First-principles data

ZnCdH4F8 [F222] / DFT-HSE06 / computed smallest direct gap: 7.199 eV
Ag₆CsRbTe₄ [C2/m] / DFT-PBEsol / computed smallest direct gap: 1.857 eV
H₄IInNa₂O₄ [P4/nmm] / GW (G₀W₀@r2SCAN) / computed smallest direct gap: 5.734 eV
LaHfNO2 [Imma], at 2.5 GPa / HSE06@PBE / computed smallest direct gap: 3.519 eV; vs measured: LaHfNO2 (Pnma) at ambient pressure: band gap = 3.35 eV